Simulation summary

Compound  Space group  Case  Functional  Remark  Result  observed
intermetallic ZrNiIr  Imma, No. 74  -  r2SCAN  -  theoretical density 12.43 g cm⁻³; energy relative to the most stable decomposition products 42 meV/atom; energy of cohesion 6.49 eV atom⁻¹; total DOS at the Fermi energy 1.05 per eV per atom  -
HoNiAl  P-62m  -  r2SCAN  -  atomic volume 18 A^3/atom  -
iron nickel boride (Fe₂NiB)  Pnma, No. 62  (021) face  r2SCAN  -  surface energy per unit area 2.5 J/m^2  -
Heusler Cu₂TiIn  Fm3̄m, No. 225  (111) face  r2SCAN  -  work function φ 4.6 eV  -
ilmenite-type cadmium metagermanate  -  -  r2SCAN  -  atomic volume 11 A^3/atom  CdGeO3 (C2/c): volume = 13.41 Å³/atom (diffraction)
potassium copper arsenide (K₃Cu₃As₂)  R3̄m, No. 166  -  r2SCAN+rVV10  -  atomic volume 24 A^3/atom  -
natroxalate (sodium ethanedioate)  -  -  r2SCAN+rVV10  -  E_form -1.7 eV atom⁻¹  formation enthalpy = -1323 kJ/mol (powder, 298.15 K, solution calorimetry)
intermetallic V₅Pt  C2/m, No. 12  -  derived from ABINIT (r2SCAN) and from the RPA on formation and cohesion (on r2SCAN's orbitals)  -  RPA correction to the DFT formation energy 0.012 eV atom⁻¹  -
intermetallic CaCu₂Zn₉  I4₁/amd, No. 141  -  r2SCAN  -  magnetic moment per atom 0.0 μB/atom  -
zirconium tungsten oxide (ZrWO₄)  P1̄, No. 2  (110) face  r2SCAN  -  surface energy per unit area 1.6 J/m^2  -
SrMg₃GeN₄  Cm, No. 8  -  r2SCAN  -  E_form -0.8 eV atom⁻¹  -
bismuth niobium oxide (BiNb₂O₆)  C2/m, No. 12  -  PBEsol+DMFT at 600 K, paramagnetic  -  DMFT quasiparticle mass enhancement m*/mb 1.45; DMFT Sommerfeld coefficient per mole of formula units 15.9 mJ/(mol K²); DMFT instantaneous local magnetic moment 1.412 μB; long-lived local magnetic moment (DMFT) 0.31 μB; paramagnetic DMFT band gap 0.0 eV  -
intermetallic Dy₄MgCo  F4̄3m, No. 216  (100) face, no spin  r2SCAN  -  surface energy per unit area 1.1 J/m^2  -
TlBa₂CuHgO₅  I4mm, No. 107  -  r2SCAN  not an altermagnet  current spin polarization P (maximized over direction) 0.00 %; largest altermagnetic band splitting 0.00 eV; average altermagnetic spin splitting 0.000 eV  -
Au₂BrCl₃  P1̄, No. 2  -  r2SCAN+rVV10  -  atomic volume 26 A^3/atom  -
W5Mn4Ru  P4/mmm  double counting: fixed, bands: r2scan, kelvin: 600  r2SCAN+DMFT at 600 K with a fixed double counting  -  spectral weight on magnetic ions normalised to the total at the poorer edge of the DMFT energy gap, assigned 0 if there is no gap or a broad band sets it 0.00 %; site-averaged persistent magnetic moment μ_Mn in DMFT 0.46 μB  -